crystal  symmetry  lab value  method  result
Ba2 Ca1 F6  P3̄m1  -  r²SCAN  optical dielectric constant 2.26; min. optical phonon freq. 61 1/cm; frequency of the highest phonon mode 441 1/cm
tetragonal PbSnF₄  -  -  r²SCAN  optical dielectric constant 3.70
F7 K1 Sn1 Zr1  Cmcm  -  r²SCAN  optical dielectric constant 2.43
monoclinic AlNbO4  C2/m  -  r²SCAN  optical dielectric constant 3.83; min. optical phonon freq. (Γ point) 134 1/cm; highest optical phonon frequency for q → 0 including the nonanalytic term 1037 1/cm; mean polar phonon frequency 351 1/cm
LiAgSn2Te3  R3m  -  r²SCAN  optical dielectric constant 20.66; min. optical phonon freq. (Γ point) 20 1/cm; highest optical phonon frequency for q → 0 including the nonanalytic term 301 1/cm
Bi2 C4 O6  C2/m  -  r²SCAN  optical dielectric constant 4.36
BeP2O6  I41/a  -  r²SCAN  optical dielectric constant 2.15
F5 Ga1 Sc2 Se2  I4̄m2  -  r²SCAN  optical dielectric constant 3.75; min. optical phonon freq. 40 1/cm; highest optical phonon frequency for q → 0 including the nonanalytic term 631 1/cm; largest principal refractive index 1.95; largest principal component of the Born dynamical charge on scandium 5.35 e
Ag2 Cl5 K1 Na2  I4/mmm  -  r²SCAN  optical dielectric constant 3.14; min. optical phonon freq. 26 1/cm; highest optical phonon frequency for q → 0 including the nonanalytic term 269 1/cm; frequency ω for in-phase motion of silver and its periodic copies 53 1/cm
As1 Mg2 P1 Zn1  P2/m  -  r²SCAN  optical dielectric constant 10.08; min. optical phonon freq. (Γ point) 60 1/cm; highest optical phonon frequency for q → 0 including the nonanalytic term 388 1/cm; mean polar phonon frequency 128 1/cm
KLiSiF6  P-31c  -  r²SCAN  optical dielectric constant 1.80
rutile GeO₂  -  electronic permittivity 4.1 (in the basal plane)  r²SCAN  optical dielectric constant 4.05; min. optical phonon freq. (Γ point) 172 1/cm; highest optical phonon frequency for q → 0 including the nonanalytic term 843 1/cm; mean polar phonon frequency 349 1/cm
Al7 Mg5 N18 Sc1 Si5  P1  -  r²SCAN  optical dielectric constant 4.30; min. optical phonon freq. (Γ point) 148 1/cm; highest optical phonon frequency for q → 0 including the nonanalytic term 1013 1/cm; mean polar phonon frequency 480 1/cm
O4 Rb1 Tl1 W1  C2  -  r²SCAN  optical dielectric constant 3.15; min. optical phonon freq. (Γ point) 27 1/cm; highest optical phonon frequency for q → 0 including the nonanalytic term 943 1/cm
Ag1 Br2 Cs1  Cmcm  -  r²SCAN  optical dielectric constant 3.48
As2 K2 O6 Zr1  R3̄m  -  r²SCAN  optical dielectric constant 3.47; min. optical phonon freq. (Γ point) 57 1/cm; highest optical phonon frequency for q → 0 including the nonanalytic term 767 1/cm
SrBrCl  P4/nmm  -  r²SCAN  optical dielectric constant 3.22; min. optical phonon freq. (Γ point) 42 1/cm; highest optical phonon frequency for q → 0 including the nonanalytic term 242 1/cm; mean polar phonon frequency 46 1/cm
CsLiHf2S5  Cmcm  -  r²SCAN  optical dielectric constant 5.49
Tl2BiIBr4  Pnma  -  r²SCAN  optical dielectric constant 5.72
BiF3  P63/mmc  -  r²SCAN  optical dielectric constant 3.65
CsHgTaTe4  I-4  -  r²SCAN  optical dielectric constant 6.35; min. optical phonon freq. 23 1/cm; highest optical phonon frequency for q → 0 including the nonanalytic term 220 1/cm; vibrational frequency of Cs with all other atoms fixed 38 1/cm
Cl1 Nb1 O4  P2₁/m  -  r²SCAN  optical dielectric constant 4.55
Ac2 Cs1 Na1 O4  P3m1  -  r²SCAN  optical dielectric constant 3.62; min. optical phonon freq. (Γ point) 24 1/cm; highest optical phonon frequency for q → 0 including the nonanalytic term 452 1/cm; mean polar phonon frequency 122 1/cm; ε_ionic 16.7
C2 Cl2 N2 S2 Ti1  P2₁/c  -  r²SCAN  optical dielectric constant 5.30